Simulation summary

1. NbAu2 (space group #139): HSE06 density of electronic states g(E) within roughly 0.2 eV on either side of the Fermi level 0.558 states/eV per atom, ⟨vF⟩ 7.226 10⁵ m/s
2. AgTaNb2W4 (space group #12): HSE06 computed electronic band gap 0.00 eV
3. Fe2CoSn3 (space group #65): r²SCAN net spin moment 1.11 Bohr magnetons per atom
4. LiMgH3 (space group R3c), +1.5% shear strain between [11-20] and [1-100]: r²SCAN (remark: without LO-TO splitting) highest Γ-point phonon frequency 1430 cm⁻¹
5. Sc3Pd2Ni (space group #123): r²SCAN volume 17.1 Å3/atom
6. 4H-SnS2, +0.75% shear strain between [1-100] and [11-20]: HSE06+D3 average nearest-neighbor distance 2.552 Å, shortest bond length from S to its first coordination sphere 2.552 Å, longest S bond length in the first coordination shell 2.563 Å
7. Au2Cu2In (space group C2/m): SevenNet-l3i5 (machine-learned potential) formation enthalpy -0.07 eV atom⁻¹
8. TiRuGa (space group #189): PBEsol (remark: without LO-TO splitting) highest Γ-point phonon frequency 324 cm⁻¹
9. BeSiSb2 (space group #122): PBEsol harmonic mean of the directional hole effective masses 0.166 mₑ, Hill shear modulus 41.51 GPa, Hill Young's modulus EH 101.9 GPa, second-order elastic constant C11 102.8 GPa, second-order elastic constant C12 42.74 GPa, second-order elastic constant C13 41.20 GPa
10. AuGaTe2 (space group I-42d): PET-MAD-S 1.6+D3(BJ) (machine-learned potential) volume 29.5 Å3/atom
11. Ba2Cd3AgGe4 (space group #21): PBEsol K0 57 GPa
12. AlGa2Ge (space group P4/mmm): r²SCAN c-axis resistivity–mean free path product 5.408 10⁻¹⁶ Ω m²
13. RbTlHfF6 (space group #149): r²SCAN mass density 5.029 g/cm3, average nearest-neighbor distance 2.186 Å, lattice parameter a 6.555 Å, average distance from the Rb site to its 6 nearest neighbors 2.864 Å
14. TaNbMoMn (space group #44): PBEsol volume 15.1 Å3/atom
15. Y4RuCu3 (space group #123): r2SCAN-L volume 20.6 Å3/atom
16. wurtzite SiC: HSE06 volume 10.3 Å3/atom [observed: volume 10.34 Å³/atom (diffraction)]
17. KLa2NbO6 (space group #12), +2% biaxial strain in the (001) plane: HSE06 (remark: without LO-TO splitting) highest Γ-point phonon frequency 806 cm⁻¹
18. ScAl2Si (space group #119): OFR2 volume 16.3 Å3/atom
19. Ta3Mo (space group P4/mmm): r²SCAN density of electronic states g(E) within roughly 0.4 eV on either side of the Fermi level 1.069 states/eV per atom
20. Nb4Co3Ir (space group #139), -3% uniaxial strain along [110]: HSE06 volume 14.2 Å3/atom
21. Ti2Rh (space group #139), -3.6% biaxial strain in the (001) plane: PET-OMAD-S (machine-learned potential) lowest ω_opt(Γ) (< 0 if imaginary) 186.4 cm⁻¹
22. MgLaCo2P2 (space group #164): r²SCAN density of electronic states g(E) within roughly 0.2 eV on either side of the Fermi level 0.547 states/eV per atom
23. IrAg7 (space group #225): r²SCAN volume 16.7 Å3/atom
24. ordered TiTe2.5S0.5 (space group #6): r2SCAN+D3(BJ) volume 25.8 Å3/atom